1. LaFeGe3 in #107, non-spin-polarized: r²SCAN rigidity modulus 57 GPa, elastic modulus 144 GPa
2. AgCuF6 in #148: HSE06+D3 theoretical E_gap 2.6 eV
3. CsCrBr3 in P4/mbm: r2SCAN+U+rVV10 V/N 30 Å3/atom; vs expt.: CsCrBr3 (P63mc): volume = 32.44 Å³/atom (diffraction)
4. MgZn2AlN3 in #10: r²SCAN V/N 11 Å3/atom
5. LaNiSn in #12: r²SCAN V/N 23 Å3/atom
6. MnCo3 in #194: r²SCAN crystallographic density D_x 8.34 g/cm^3, cohesive energy E_c 4.27 eV atom⁻¹, density of states at the Fermi level 0.87 per eV per atom
7. CaMnSi2O6 in C2/c: r²SCAN V/N 12 Å3/atom; vs expt.: volume = 11.48 Å³/atom (diffraction)
8. Li3SrOsN3 in R-3: r²SCAN V/N 12 Å3/atom
9. C8N4S8 in #2: r2SCAN+D4 theoretical lowest direct bandgap 1.12 eV
10. In2ZrI6 in #14: r2SCAN+rVV10 iodine loss energy referenced to the elemental solid 1.03 eV per I atom, weight loss as iodine in the first decomposition step 58.6 %
11. BeB2C2 in #156: r²SCAN enthalpy of formation 0.0 eV atom⁻¹
12. LiNiCoF6 in #102: r2SCAN+U fit to orders magnon bandwidth from energy mapping 41 meV, Weiss temperature θ from a fit to spin-configuration energies -108 K, magnon velocity from energy mapping 5.5 km s⁻¹, mean-field Néel temperature T_N from energy mapping 158 K